DFT results

| crystal | space group | system | lab value | theory | remark | result |
|---|---|---|---|---|---|---|
| BaBrI | - | 2D form | - | PBE+D3(BJ) | doubtful | electron affinity 2.7 eV |
| CsGeI3 | R3m | - | a = 8.358, c = 10.61 Å (293 K, diffraction) | r2SCAN | - | lattice constant a 8.432 Å; lattice constant c 10.75 Å; density 4.413 g/cm³; mean distance to the nearest neighbour 3.049 Å |